Calculated properties

At the PBE+D3 level, a substitutional boron impurity at the carbon site in LiC6 (Cmmm) (1 in 24) (remark: doubtful: it includes the strain energy of another functional's geometry) shows a substitution energy of -1.0 eV.
According to PBEsol, a (11-20) slab of hexagonal zinc(II) selenide (11.9 Å film) has an ionization potential of 5.8 eV. In experiments on ZnSe (F-43m), the ionisation energy is 6.7 eV (sum of band gap and electron affinity).
According to PBEsol, a freestanding sheet of WReMoS6 (remark: doubtful: it includes the strain energy of another functional's geometry) has an energy of mixing from WMo2S6 and WRe2S6 as such sheets of 0.838 meV/atom.
At the MACE-MPA-0 (machine-learned potential) level, a neutral germanium-site vacancy (site 2 of 2) in SnGe2SiO8 (Imm2) (36-atom cell, from the pure elements) shows a formation energy of 10.5 eV.
At the PBE level, TiCuSb (P63/mmc) shows a volume of 17 Å³/atom.
According to LDA, hexagonal LiO (P63/mmc) has a computed smallest direct gap of 1.919 eV. Experiment gives it an optical gap of 3.0 eV (powder, 295 K, UV/Vis diffuse reflectance).
According to HSE06@PBE, a (001) slab of SiGe (C2/c) (5.6 Å film, hydrogen-capped) has an electron affinity of 2.9 eV.
At the PBEsol level, a (010) slab of GeSiO4 (P2_1/c) (8.6 Å film) shows a surface energy of 1.2 J/m2.
According to PBEsol, the (110) surface of FeCoNi (I4mm) (6.9 Å film) has a mean distance to the nearest neighbour of 2.395 Å, a distance between the film's outermost nuclei of 5.244 Å and a shortest distance between two atoms of 2.361 Å.
At the PBEsol level, Ca6SnGeO2 (P4/mmm) shows a highest zone-centre vibration of the computed cell of 358.4 cm⁻¹.
According to LDA, a freestanding sheet of arsenic(III) selenide (C2/m) (2 layers) (remark: doubtful) has a hole mass (harmonic mean over directions) of 0.276 m_e.
According to MACE-MPA-0 (machine-learned potential), ZnSiN2 (R-3m) has an elastic constant C11 of 422.2 GPa, an elastic constant C12 of 116.6 GPa, an elastic constant C13 of 46.56 GPa, an elastic constant C33 of 324.6 GPa and an elastic constant C44 of -13.49 GPa.
According to PBE+U, N substituting for O (next to 2 Zr) in Pb2ZrTiO6 (Pmm2) (16.7% N) has a net spin moment of the cell of 0.989 μB and a largest spin moment on one atom of 0.655 μB.
According to LDA, a neutral selenium-site vacancy in TaMoS2Se2 (P-6m2) (24-atom cell) (remark: doubtful) has a density of states within about 0.4 eV of the Fermi level of 0.339 states/eV per atom.
According to PBEsol, a (100) slab of SiSn (Imm2) (6.3 Å film, hydrogen-capped) has an ionization potential of 4.7 eV.
According to PBE, the (11-20) surface of TaMoCN (P3m1) (5.9 Å film) has a density of states within about 0.2 eV of the Fermi level of 0.426 states/eV per atom.